Computed values

Formula, Symmetry, System, measured, Functional, Remark, Result
Gd₂Co₂AlAs, P4mm, -, -, PBE, -, cell volume per atom 18.9 Å³/atom
cubic perovskite calcium zirconate, -, -, -, r²SCAN, without LO-TO splitting, top zone-centre optical mode 611 1/cm
PtPdAuCd, P2/m, -, -, PET-OMat-S (machine-learned potential), -, bulk modulus K 144 GPa
Zn2InGaO5, P63/mmc, -, electron mass 0.2 m_e (Seebeck coefficient against carrier density), PBE+D3(BJ), -, electron band mass 0.19 m_0
Pt₂TlS₃, P3̄m1, -0.75% isotropic strain within the (0001) plane, -, PBE, -, out-of-plane strain ε⊥ for the (0001) orientation 1.152 %
In₅P₄As, Imm2, -, -, PBE, -, cell volume per atom 27.0 Å³/atom
NbTiCSi, P4/mmm, -, -, WC, -, electronic DOS in a window of about ±0.2 eV centered on the Fermi energy 0.450 states/eV per atom; mean Fermi velocity ⟨vF⟩ 4.821 10⁵ m/s
Co₆Cu, P3̄m1, -, -, PET-OMat-S (machine-learned potential), -, C44 67.46 GPa; ν_VRH 0.284; polycrystalline longitudinal sound velocity 5.525 km s⁻¹; transverse wave speed cT in a polycrystalline solid 3.033 km s⁻¹; Debye temperature from elastic wave velocities 453.3 K
In4SeS3, P3m1, -, -, PET-OMAD-S+D3(BJ) (machine-learned potential), -, formation enthalpy -0.54 eV/atom
zinc-blende gallium arsenide, -, -, "Poisson's ratio 0.24, Knoop hardness 750 kgf/mm² (50 g load), longitudinal speed of sound 5.15 km/s (acoustic velocity for backward Brillouin scattering), transverse speed of sound 3.35 km/s (300 K), Debye temperature 340 K (zincblende)", PBE, -, ν_VRH 0.234; Vickers hardness HV from an empirical formula 6.142 GPa; polycrystalline longitudinal sound velocity 4.802 km s⁻¹; transverse wave speed cT in a polycrystalline solid 2.831 km s⁻¹; Debye temperature from elastic wave velocities 325.3 K
Cd₂AsF, R3m, pressure: 2 GPa, -, PBE, -, a-axis length 4.509 angstrom; c-axis length 13.38 angstrom; mass per unit volume 6.737 g/cm3; mean nearest-neighbour (NN) spacing 2.532 angstrom; Cd-site bond length averaged over the 4 nearest neighbours 2.609 angstrom
Sn₂SbPCl₂, -, "atomically thin sheet, lattice parameters set to Sn₂AsPCl₂ values", -, HSE06@PBE, -, theoretical direct band gap 1.541 eV